With HSE06 hybrid DFT, we obtain for ordered CdSe0.25S0.75 in Pm-3m a formation enthalpy of -0.6 eV/atom.
Calculations on Te2Se4 in P-1 with r²SCAN+rVV10 yield a theoretical density of 5.36 g/cm3, a formation energy ΔEcp relative to the most competing phases of 30 meV atom⁻¹ and an energy of cohesion of 2.62 eV/atom.
With r²SCAN, for the best-conducting or the mean polarisation, we obtain for Zr3N2 in Immm (remark: above a zero of ε1 at 1.39 eV that is too damped to count) a lowest plasmon energy for the most conductive or the average polarisation of 14.76 eV.
With r²SCAN+rVV10, we obtain for BaNb2O6 in Pbam a formation enthalpy of -3.2 eV/atom.
Calculations on Sc3Pd7Au2 in Cmmm (spin-orbit: if heavy) with Ziman's formula (on r²SCAN's electron-phonon coupling, with PBEsol's spin-orbit correction) yield a d ln ρe-ph/dT at T = 300 K (r2SCAN, SOC-corrected where applicable) of 0.367 % per K.
With HSE06+D3, we obtain for 3R-MoS2 an ω_max(Γ) in HSE06 without LO-TO splitting of 500 cm^-1, a strongest IR line intensity normalized to the sum of all IR intensities, calculated with HSE06 of 84 %, a HSE06 IIR of the most intense line of 54 km/mol per formula unit, a volume-normalised total infrared band strength at the HSE06 level of 1.30 km/mol per Å³ and a position of the strongest IR peak (HSE06) of 408 cm^-1. In the lab, MoS2 (P63/mmc) shows a highest zone-centre phonon of 470 cm⁻¹ (300 K, infrared reflectivity).
With r2SCAN meta-GGA, we obtain for KNaTa2O6 in Fm-3m a magnetic moment of 0.0 μ_B/atom.
With DFT (PBEsol), we obtain for Zr6MnCo12ZnAl6 in R-3 a G of 83 GPa and a modulus of elasticity of 214 GPa.
Calculations on Se5S in C2 (temperature: 600, bands: hse06, carriers: holes, doping: 19) with strained cells' stresses (r²SCAN+D4) yield a longitudinal modulus used as AMSET input of 30 GPa.
With r2SCAN meta-GGA, we obtain for RbBa3Ca12Nb16O48 in Fm-3 (wavelength: 633, thickness: 10) a minimum plasma energy over polarizations of 4.05 eV, a second-highest principal plasma energy divided by the highest of 1, a photon-energy span of the optically clear window above the lowest-lying plasmon mode of 2.73 eV, a reflectivity R(λ = 633 nm) of 66 %, a Q_LSP (−ε′/ε″) at 633 nm of 2.19 and a CIELAB lightness of 41.
With DFT (PBEsol), we obtain for La3Si6N11 in P4bm a mean linear thermal expansion coefficient at 300 K (full QHA, PBEsol) of 3.3 10⁻⁶/K, a PBEsol share of the thermal expansion from γ > 0 modes offset by γ < 0 modes at 300 K of 5 %, a lowest linear CTE in any direction at 300 K (PBEsol) of 1.8 10⁻⁶/K and a PBEsol maximum directional coefficient of thermal expansion α_max at 300 K of 4.0 10⁻⁶/K.
Calculations on (NO)(CO2)(BF4) in P-1 with BSE on r²SCAN yield a N K-edge linear dichroism of 25.85 Mb and a BSE depth of the lowest-energy N K-edge XAS peak below the CBM of 8.5 eV.
Calculations on KInP in C2/m with r²SCAN+rVV10 yield a G of 11 GPa and a modulus of elasticity of 29 GPa.
Calculations on ordered Sn0.5Ge0.5C3 in P6_3mc with DFT (PBEsol) yield a formation enthalpy of 1.4 eV/atom.
With r2SCAN meta-GGA, we obtain for Ag2ZnGeS4 in P-42m a G of 20 GPa and a modulus of elasticity of 56 GPa.
With r²SCAN+rVV10, from the optical spectrum, we obtain for AgCuZnGaS4 in I-4 an ωp,intra of 2.34 eV.
Calculations on KNa3Ca2Si2S8 in P2 (temperature: 300) with Boltzmann equation in the hybrid HSE06 yield an average phonon linewidth-to-frequency ratio at 300 K from the Boltzmann transport equation with HSE06 of 8.27 %.
Calculations on Li2BeGeS4 in C2221 with r2SCAN meta-GGA yield a κL along the highest-κ direction at 300 K (r2SCAN, BTE) of 5.85 W m-1 K-1.
With r2SCAN meta-GGA, we obtain for NaCaLuZn3O6 in P212121 (temperature: 300) a κL along the highest-κ direction at 300 K (r2SCAN, BTE) of 2.07 W m-1 K-1, an isotopically pure average lattice thermal conductivity at 300 K (r2SCAN, BTE) of 1.73 W m-1 K-1, a four-phonon scattering rate of heat-carrying phonons normalized to their total rate at 300 K (Boltzmann equation, r2SCAN functional) of 19.4 %, a phonon mean free path at 50% cumulative lattice thermal conductivity at 300 K (BTE, r2SCAN) of 16.7 nm, a lattice contribution to the thermal conductivity along a at 300 K (Boltzmann transport, r2SCAN functional) of 1.70 W m-1 K-1 and a b-axis lattice thermal conductivity at 300 K from the Boltzmann transport equation with r2SCAN of 2.07 W m-1 K-1.
With r²SCAN+rVV10, we obtain for a (40-3) slab of PdV2Se6 in C2/m a surface energy per unit area of 0.3 J m⁻².
Calculations on GaAl4B6 in R-3m (spin-orbit: if heavy) with linear response in r²SCAN yield a r2SCAN electron-phonon coupling constant λ including any spin-orbit correction of 0.73.
With r2SCAN meta-GGA, we obtain for the (311) surface of ScWC in F-43m a surface energy per unit area of 2.1 J m⁻².
Calculations on a (230) slab of ZnIn2HfN4 in Pmn2_1 with r²SCAN+rVV10 yield a surface energy per unit area of 1.7 J m⁻².
Calculations on Mg2ZnGa4 in I4/mmm with r²SCAN, for the best-conducting or the mean polarisation yield a lowest plasmon energy for the most conductive or the average polarisation of 13.53 eV.